Simulation summary

CdTe (cadmium telluride), -2.4% uniaxial strain along [110] / r²SCAN / hole effective mass mh* harmonically averaged over directions 0.213 m_e / elastic strain energy 2.773 meV per atom / uniaxial normal stress (compression negative) -0.990 GPa; vs observed: unstrained CdTe (F-43m): hole mass 0.72 mₑ (of the heavy hole)
AlIn₃N₄ (Pc, no. 7) / r²SCAN / d_min(In–first shell) 2.118 angstrom / d_max from In to its first coordination shell 2.228 angstrom